With DFT (r2SCAN), we obtain for B2 CoGa (Pm-3m) a CIELAB chroma C*_ab of 6, a L* value of 74, a redness (a*) of 0.00, a color coordinate b* of 6, a minimum plasma energy over polarizations of 3.57 eV and a ratio of the second-largest to the largest principal plasma energy of 1.
Calculations on InSbS₃ (Pnma, No. 62) with G0W0 from r2SCAN, with spin-orbit coupling where it matters, averaged at 300 K, over all directions yield a G0W0 avg. electron mass m* of 0.43 m_0.
Calculations on PrSmS₃ (Pnma, No. 62) with BSE on r2SCAN yield a X-ray linear dichroism (XLD) at the sulfur K edge of 0.08 Mb and an energy of the first S K-edge peak below the conduction band minimum (BSE) of -3.3 eV.
Calculations on CsCl-type tin telluride with DFT (r2SCAN) yield a bandwidth of hyperbolic dispersion of 0.00 eV, a CIELAB chroma C*_ab of 12, a L* value of 79.3, a redness (a*) of -3, a color coordinate b* of -12 and a minimum plasma energy over polarizations of 6.68 eV.
Calculations on Ca₂VO₃ (Immm, No. 71) with r2SCAN+U yield a magnetic moment per atom of 0.00 Bohr magnetons per atom.
With r2SCANh, of the electrons alone, at long wavelengths, we obtain for ordered Sr₀.₇₅Ca₀.₂₅O (Pm3̄m, No. 221) a Δn of 0.000 and a RI of 1.842.
With PBE0, we obtain for lithium metasilicate (Cmc2₁, No. 36) a volume of 9.8 Å3/atom. As measured, Li2SiO3 (Cmc21) has a volume of 9.83 Å³/atom (298 K, diffraction).
With strained cells' levels (r2SCAN, without spin-orbit coupling), we obtain for ordered GaSb₀.₁₂₅As₀.₈₇₅ (F4̄3m, No. 216) a deformation potential constant E_1 for electrons of 7.6 eV.
Calculations on LiTa₂Se₄ (P3̄m1, No. 164) with r2SCAN+rVV10 yield a magnetic moment per atom of 0.00 Bohr magnetons per atom.
With DFT (r2SCAN), we obtain for Sc₆Ru₅Ag (P3̄m1, No. 164) a formation energy from the elements of -0.55 eV per atom.
With hybrid DFT (HSE06), we obtain for rhombohedral lead metaniobate (R3m, No. 160) a calculated energy band gap of 3.97 eV.
Calculations on CuHg₂AlS₄ (I4̄, No. 82) with B3LYP yield a volume of 23.1 Å3/atom.